r2SCAN+rVV10 run on TaAgCu4 in F-43m finished: enthalpy of formation = 0.1 eV per atom
DFT (PBEsol) run on alpha-PbO2-type CaCl2 finished: bulk modulus K = 30 GPa
r2SCAN meta-GGA run on SrCaTe2 in P4/mmm finished: min. optical phonon freq. at Γ (imag. as negative) = 51.75 cm⁻¹, lattice thermal conductivity (κ_xx + κ_yy + κ_zz)/3 at 300 K = 6.843 W/(m K), κ_L perpendicular to c at 300 K = 6.951 W/(m K), phonon thermal conductivity along the c-axis at 300 K = 6.626 W/(m K), Tr(κ_L)/3 at 300 K with zero isotopic mass variance = 6.994 W/(m K)
PBEsol+D3(BJ) run on Cu3Te2 in P-3m1, using the Ag3Te2 cell parameters finished: calculated band gap = 0.0 eV
DD-PBE0+SOC run on BaMgF4 in Cmc21 finished: calculated band gap = 12.3 eV; vs lab value: optical gap 9.5 eV (absorption onset from transmission and excitation spectra)
r2SCAN meta-GGA run on In5P2AsSb2 in R3m (remark: without LO-TO splitting) finished: highest-frequency Γ mode without LO–TO splitting = 312 cm⁻¹
optB88-vdW run on Ti6IrSb in Pm-3 finished: electronic DOS in a window of about ±0.4 eV centered on the Fermi energy = 1.293 states/eV per atom, modulus of rigidity (Hill average) = 33.98 GPa, E_Hill = 94.37 GPa, maximum zone-centre phonon frequency ω_max of the modelled cell = 301.9 cm⁻¹, Voigt-Reuss-Hill Poisson ratio ν_VRH = 0.389, aggregate compressional wave velocity V_P = 4.995 km/s
DFT (PBEsol) run on InAl2PAs2 in P3m1, +1% axial strain in the [0001] direction (remark: without LO-TO splitting) finished: highest-frequency Γ mode without LO–TO splitting = 408 cm⁻¹
DFT-LDA run on CoPdNi4 in P3m1, -1.2% axial strain in the [11-20] direction finished: electronic DOS in a window of about ±0.2 eV centered on the Fermi energy = 1.486 states/eV per atom, spin polarization near the Fermi level = -73.42 %, maximum site-projected spin moment = 1.668 μB
HSE06 hybrid DFT run on AlSiCN in P3m1 finished: calculated lowest direct band-gap energy E_dir = 5.431 eV
N12 run on ScGa2AlN4 in Pmm2, +3% axial strain in the [100] direction finished: energy difference ΔE with respect to the unstrained lattice = 7.827 meV/atom, applied uniaxial stress (σ > 0 for tension) = 7.025 GPa
DSH run on RbNaSc2S4 in P-6m2 finished: calculated band gap = 3.6 eV